Computed values

According to r2SCAN+rVV10, hexagonal CoRuTa [P6₃/mmc, no. 194] (at 3 GPa) has a volume of 13.4 Å³/atom.
In the lab, Cu2ZnSiS4 (Pmn21) shows a volume of 18.26 Å³/atom (296 K, diffraction). At the r2SCAN+D4 level, Cu2ZnSiS4 [Pc] shows a volume of 17.7 Å³/atom.
According to BEEF-vdW, tetragonal AgCa₃CuMg [I4/mmm, no. 139] has a volume of 27.3 Å³/atom.
At the MACE-MPA-0 (machine-learned potential) level, Ag2HgGeTe2Se2 [C2] shows a θD from the mean sound velocity of 144.1 K.
According to HSE06, tetragonal Mg₂Ni₃Sc [P4/mmm, no. 123] has a theoretical bandgap energy of 0.00 eV.
At the PBEsol level, Ti2Al3 [C2/m] shows a N(E) within ~0.2 eV of EF of 0.815 states/eV per atom, an arithmetic mean of the Voigt and Reuss shear moduli of 56.83 GPa, a modulus of elasticity (Hill average) of 146.0 GPa, a direction-averaged ωp of 2.837 eV, a mean ρ0 × λ over crystal directions of 15.19 10⁻¹⁶ Ω m² and a Voigt-Reuss-Hill Poisson ratio ν_VRH of 0.285.
Experimentally, RuO2 (P42/mnm) has a plasma energy of 5.22 eV (Drude term of Drude-Lorentz fit, bulk) and a plasma energy of 3.16 eV (in the basal plane, for light polarised along a, at 10 K and at room temperature, from optical reflectivity, on a single crystal). At the r2SCAN level, tetragonal ruthenium(IV) oxide [P4₂/mnm, no. 136] shows a direction-averaged ωp of 3.459 eV, an intraband plasma frequency ωp (E ∥ ab) of 3.518 eV, an unscreened plasma frequency along c of 3.337 eV, a mean ρ0 × λ over crystal directions of 13.80 10⁻¹⁶ Ω m², a ρ0λ within the basal plane of 13.46 10⁻¹⁶ Ω m² and a ρ0λ along c of 14.53 10⁻¹⁶ Ω m².
According to GFN1-xTB (tight binding), orthorhombic silicon carbide [Cmmm, no. 65] (+0.8% biaxial strain parallel to (001)) has a ΔE vs. the undeformed cell of 1.438 meV atom⁻¹ and an average of the two in-plane principal stresses (tension taken as positive) of 1.871 GPa.
According to HSE06, rhombohedral ordered Mg₀.₈Hg₀.₂S₀.₂Te₀.₈ [R3m, no. 160] has a theoretical min. direct gap of 1.469 eV and a harmonic average of the effective mass of holes over crystal directions of 0.295 m0.
At the rev-vdW-DF2 level, B2 iron monosilicide (+2% biaxial strain parallel to (111)) (remark: doubtful) shows an average vF of 1.630 10⁵ m/s.
According to r2SCAN, Fe3Ge [Fm-3m] (+2.4% uniaxial strain along [111], other dimensions held) has a softest optical mode frequency at q = 0 (negative if unstable) of 169.9 1/cm.
According to HSE06, monoclinic Al₃NbV₂ [C2/m, no. 12] has a theoretical bandgap energy of 0.00 eV.